Crystal, Symmetry, Case, Method, Atomic volume [A^3/atom], experiment
NiNb, Pm-3m, -, mBEEF, 14.1, -
Ag3AsS4 (silver thioarsenate), Pmn2_1, +2% equibiaxial strain in (100), DFT-PBEsol, 22.1, unstrained Ag3AsS4 (Pmn21): volume = 22.33 Å³/atom (diffraction)
Pt2Al, Pnma, -2.4% equibiaxial strain in (010), DFT-PBEsol, 14.1, -
Co2ZrSi2, I4/mmm, -, DFT-PBEsol, 13.1, -
Ba2PtNi3, R-3m, -, DFT-PBEsol, 18.0, -
Bi2AlS4I, C2/m, -1% equibiaxial strain in (001), DFT-r2SCAN, 26.2, -
GeO2, P63/mmc, -, MACE-MPA-0+D3(BJ) (machine-learned potential), 21.2, GeO2 (P42/mnm): volume = 9.21 Å³/atom (diffraction)
CeIrAl4Ga2, P4/mmm, -, mBEEF, 18.1, -